Computed values

crystal	space group	system	theory	remark	calculated smallest direct gap [eV]	expt.
SrCaMoWO8	I-4, No. 82	(001) in-plane biaxial strain of +3%, no out-of-plane cell relaxation	PBE	-	3.770	-
pyrite-type RuS2	Pa-3	-1.5% uniaxial strain along [111]	HSE06@PBE	-	2.002	unstrained RuS2 (Pa-3): smallest direct gap 1.85 eV
WMo3Te8	P-6m2	+2.4% biaxial strain in the (0001) plane	HSE06@PBE	doubtful: the k-points may have missed a band edge, or a crossing of bands	1.274	-
β-TaNO	-	(010) in-plane biaxial strain of +1.6%, no out-of-plane cell relaxation	HSE06@PBE	-	3.635	unstrained TaNO (P21/c): smallest direct gap 2.67 eV (powder, optical)
In2TeO	Ama2, No. 40	-	LDA	-	0.266	-
TaNbO5	Immm, No. 71	pressurized to 4.5 GPa	PBE	-	2.122	-
zinc-blende CdS	F-43m	-1.5% biaxial strain in the (110) plane	PBEsol+D3	-	0.930	unstrained CdS (sphalerite, F-43m): band gap 2.42 eV (298 K)
Zn2SSe	P3m1	-3.6% biaxial strain in the (0001) plane, other dimensions held	r²SCAN	-	2.090	-
Li2NbSbO6	R3, No. 146	with the lattice vectors of Li2NbBiO6	HSE06@PBE	-	4.668	-
CdZnV2O7	C2, No. 5	+1.5% (001) biaxial strain	LDA	-	2.429	-
Cd8S3Te5	P3m1, No. 156	-	PBE0@PBE	-	1.473	-
Al2TaNbN4O2	P1	-	GW (G₀W₀@PBE)	-	4.536	-
In3P2As	Cc, No. 9	[001] axis strained uniaxially by -1%	PBE0@PBE	-	1.589	-
MgZnBi4O12	Pm, No. 6	-	HSE03	-	0.785	-
BaSc2HfO6	P4/mmm, No. 123	-	PBE	-	1.624	-
Ga5AlSb6	P3m1, No. 156	-	PBE	doubtful: the gap is so narrow that the bands may be crossed or inverted	0.133	-